Simulation summary

With HSE, we obtain for a Cl$_{\mathrm{Pd}}$[0] center in PdSe$_{6}$Cl$_{2}$ (#14) (36-atom cell) a calculated largest E$_{g}$ near the Fermi energy of 1.131 eV, a calculated highest occupied to lowest unoccupied eigenvalue gap of 0.500 eV, a net spin magnetic moment per cell of 1 μB and a max. atomic spin moment m$_{s}$ of 0.217 μB. With DD-RSH-CAM, we obtain for Sr$_{2}$CuF$_{6}$ (#64) (remark: doubtful) a calculated largest E$_{g}$ near the Fermi energy of 11.54 eV. With HSE, we obtain for K$_{2}$NaInBr$_{4}$ (#10) a calculated largest E$_{g}$ near the Fermi energy of 3.740 eV and a calculated highest occupied to lowest unoccupied eigenvalue gap of 3.740 eV. With DD-r2SCANH, we obtain for S substituting for O in KTaO3 (Pm-3m) (4.17% S) a calculated largest E$_{g}$ near the Fermi energy of 3.697 eV and a calculated highest occupied to lowest unoccupied eigenvalue gap of 3.697 eV. As measured, undoped KTaO3 (perovskite, Pm-3m) has a band gap of 3.6 eV. With GW (G₀W₀@r2SCAN), we obtain for a V$_{\mathrm{Tl}}$[0] center (site 2 of 2) in SrTl$_{2}$SnCl$_{6}$ (#146) (30-atom cell) a calculated largest E$_{g}$ near the Fermi energy of 2.367 eV and a calculated highest occupied to lowest unoccupied eigenvalue gap of 1.986 eV. Calculations on W substituting for Cr in KLiCrO4 (I-4) (1 in 4) with HISS yield a calculated largest E$_{g}$ near the Fermi energy of 5.499 eV and a calculated highest occupied to lowest unoccupied eigenvalue gap of 5.499 eV. With GGA-PBEsol, we obtain for a V$_{\mathrm{Sb}}$[0] center in CuSnSbSe$_{3}$ (#11) (24-atom cell) a calculated largest E$_{g}$ near the Fermi energy of 0.207 eV and a calculated highest occupied to lowest unoccupied eigenvalue gap of 0.000 eV. With r2SCAN+D3(BJ), we obtain for a C$_{\mathrm{N}}$[0] center in AgNCO (#11) (32-atom cell) a calculated largest E$_{g}$ near the Fermi energy of 1.767 eV and a calculated highest occupied to lowest unoccupied eigenvalue gap of 0.518 eV. With HSE, we obtain for a V$_{\mathrm{F}}$[0] center (next to 1 Al) in Na$_{2}$MgAlF$_{7}$ (#74) (44-atom cell) a calculated largest E$_{g}$ near the Fermi energy of 6.473 eV, a calculated highest occupied to lowest unoccupied eigenvalue gap of 1.578 eV, a net spin magnetic moment per cell of 1 μB and a max. atomic spin moment m$_{s}$ of 0.046 μB. With TASK, we obtain for a Hf$_{\mathrm{Ti}}$ center in beta-Al$_{2}$TiO$_{5}$ (1 in 6) a calculated largest E$_{g}$ near the Fermi energy of 4.030 eV and a calculated highest occupied to lowest unoccupied eigenvalue gap of 4.030 eV. With MS1, we obtain for CdIn$_{4}$P$_{4}$S (#160) a calculated largest E$_{g}$ near the Fermi energy of 0.928 eV and a calculated highest occupied to lowest unoccupied eigenvalue gap of 0.928 eV. Calculations on Zn$_{3}$SSe$_{2}$ (#156) with PBEsol+D3(BJ) yield a calculated largest E$_{g}$ near the Fermi energy of 1.277 eV and a calculated highest occupied to lowest unoccupied eigenvalue gap of 1.277 eV. Calculations on a Ge$_{\mathrm{Sn}}$ center in SnB$_{2}$O$_{3}$F$_{2}$ (#157) (1 in 8) with HISS yield a calculated largest E$_{g}$ near the Fermi energy of 6.330 eV and a calculated highest occupied to lowest unoccupied eigenvalue gap of 6.330 eV. In the lab, undoped SnB2O3F2 (P31m) shows a band gap of 5.1 eV (powder, UV-vis reflectance). Calculations on a Cl$_{\mathrm{S}}$ center (site 6 of 7) in Ag$_{4}$CdGe$_{2}$S$_{7}$ (#9) (1 in 14) with HSE yield a calculated largest E$_{g}$ near the Fermi energy of 0.898 eV, a calculated highest occupied to lowest unoccupied eigenvalue gap of 0.898 eV, a net spin magnetic moment per cell of 1 μB and a max. atomic spin moment m$_{s}$ of 0.225 μB. With HSE, we obtain for a neutral K vacancy (13-fold site) in K5AgO2Cl2 (Cmmm) (30-atom cell) a calculated largest E$_{g}$ near the Fermi energy of 2.753 eV, a net spin magnetic moment per cell of 1 μB and a max. atomic spin moment m$_{s}$ of 0.230 μB. Calculations on Lu substituting for Ag in Ag2CO3 (P21/m) (8.33% Lu) with DD-r2SCANH yield a calculated largest E$_{g}$ near the Fermi energy of 2.086 eV and a calculated highest occupied to lowest unoccupied eigenvalue gap of 2.086 eV. Experimentally, Ag2CO3 (P21/m) has an optical gap of 2.36 eV (from a Tauc plot for an indirect gap, at an unstated temperature, by diffuse reflectance, on a powder). With r²SCAN, we obtain for In substituting for Si in GeSiO4 (I-4) (20% In) a calculated largest E$_{g}$ near the Fermi energy of 4.526 eV and a calculated highest occupied to lowest unoccupied eigenvalue gap of 0.152 eV. Calculations on a V$_{\mathrm{P}}$[0] center (site 1 of 3) in In$_{7}$P$_{3}$As$_{4}$ (#160) (42-atom cell) with HSE yield a calculated largest E$_{g}$ near the Fermi energy of 0.348 eV and a calculated highest occupied to lowest unoccupied eigenvalue gap of 0.000 eV. With HSE, we obtain for a V$_{\mathrm{Zn}}$[0] center (site 4 of 4) in HgZn$_{4}$S$_{3}$Se$_{2}$ (#44) (30-atom cell) a calculated largest E$_{g}$ near the Fermi energy of 1.957 eV and a calculated highest occupied to lowest unoccupied eigenvalue gap of 0.000 eV. Calculations on an As$_{\mathrm{P}}$ center in PNF$_{2}$ (#36) (1 in 8) with r2SCAN+D3(BJ) yield a calculated largest E$_{g}$ near the Fermi energy of 5.278 eV and a calculated highest occupied to lowest unoccupied eigenvalue gap of 5.278 eV. With HSE, we obtain for a S$_{\mathrm{Cl}}$ center (site 2 of 2) in Rb$_{2}$NiCl$_{5}$ (#107) (1 in 20) a calculated largest E$_{g}$ near the Fermi energy of 1.431 eV, a calculated highest occupied to lowest unoccupied eigenvalue gap of 1.431 eV, a net spin magnetic moment per cell of 5 μB and a max. atomic spin moment m$_{s}$ of 0.972 μB. Calculations on a Mo$_{\mathrm{Cu}}$ center in delafossite CuGaO$_{2}$ (#166) (25% Mo) with HSE yield a calculated largest E$_{g}$ near the Fermi energy of 0.471 eV, a calculated highest occupied to lowest unoccupied eigenvalue gap of 0.471 eV, a net spin magnetic moment per cell of 5 μB and a max. atomic spin moment m$_{s}$ of 3.500 μB. Experiment gives undoped CuGaO2 (R-3m) a band gap of 2.55 eV (powder, optical absorption). Calculations on an As$_{\mathrm{Se}}$ center (next to 2 Al) in LaAlSe$_{3}$ (#12) (1 in 18) with HSE (remark: doubtful) yield a calculated largest E$_{g}$ near the Fermi energy of 0.956 eV. With r²SCAN, we obtain for a P$_{\mathrm{Se}}$ center (site 2 of 6) in Mg$_{3}$CdZn$_{2}$Se$_{6}$ (#8) (1 in 18) (remark: doubtful) a calculated largest E$_{g}$ near the Fermi energy of 1.824 eV and a calculated highest occupied to lowest unoccupied eigenvalue gap of 0.000 eV. Calculations on a Zr$_{\mathrm{Y}}$ center in YAgS$_{2}$ (#19) (25% Zr) with GGA-PBEsol yield a calculated largest E$_{g}$ near the Fermi energy of 0.649 eV and a calculated highest occupied to lowest unoccupied eigenvalue gap of 0.000 eV. Calculations on cotunnite HfO$_{2}$ (#62) with GW (G₀W₀@r2SCAN) yield a calculated largest E$_{g}$ near the Fermi energy of 4.888 eV and a calculated highest occupied to lowest unoccupied eigenvalue gap of 4.888 eV. Experiment gives HfO2 (phase not stated) a band gap of 6.0 eV. With HSE, we obtain for In$_{4}$GaAl$_{3}$N$_{8}$ (#6) a calculated largest E$_{g}$ near the Fermi energy of 2.070 eV and a calculated highest occupied to lowest unoccupied eigenvalue gap of 2.070 eV. Calculations on In$_{5}$Al$_{2}$P$_{7}$ (#1) with SCAN0 yield a calculated largest E$_{g}$ near the Fermi energy of 3.091 eV and a calculated highest occupied to lowest unoccupied eigenvalue gap of 3.091 eV. With RS-DDH, we obtain for a S$_{\mathrm{Br}}$ center in Cs$_{4}$Cl$_{3}$Br (#221) (1 in 4) (remark: doubtful) a calculated largest E$_{g}$ near the Fermi energy of 4.053 eV and a calculated highest occupied to lowest unoccupied eigenvalue gap of 4.053 eV. Calculations on a neutral Sb-on-B antisite in GaBPSb (P3m1) (36-atom cell) with HSE yield a calculated largest E$_{g}$ near the Fermi energy of 0.367 eV and a calculated highest occupied to lowest unoccupied eigenvalue gap of 0.142 eV. Calculations on a neutral Se vacancy in Mg2Cd2S3Se (Cmmm) (32-atom cell) with r²SCAN yield a calculated largest E$_{g}$ near the Fermi energy of 1.315 eV and a calculated highest occupied to lowest unoccupied eigenvalue gap of 1.315 eV. Calculations on Hg3Zn5S8 (Pm) with HSE yield a calculated largest E$_{g}$ near the Fermi energy of 1.813 eV and a calculated highest occupied to lowest unoccupied eigenvalue gap of 1.813 eV.